Simulation summary

Q: What does HSE06 give for CdTiO3 [R3c]?
A: The calculated least direct gap is 4.11 eV and the calculated band gap with spin-orbit coupling is 4.10 eV.
When CdTiO3 (phase not stated) is measured, the band gap is 2.8 eV. When CdTiO3 (Pnma) is measured, the band gap is 2.8 eV (powder, diffuse reflectance).

Q: What does HSE06 give for Ba3Sr2Sn4O13 [Cmcm]?
A: The calculated least direct gap is 3.47 eV and the calculated band gap with spin-orbit coupling is 3.43 eV.

Q: What does HSE06 give for CuZn2Ta2N5 [Cmc21]?
A: The calculated least direct gap is 3.02 eV and the calculated band gap with spin-orbit coupling is 2.87 eV.

Q: What does HSE06 give for Ba4PtSe3 [I4/mmm]?
A: The calculated least direct gap is 2.80 eV and the calculated band gap with spin-orbit coupling is 2.56 eV.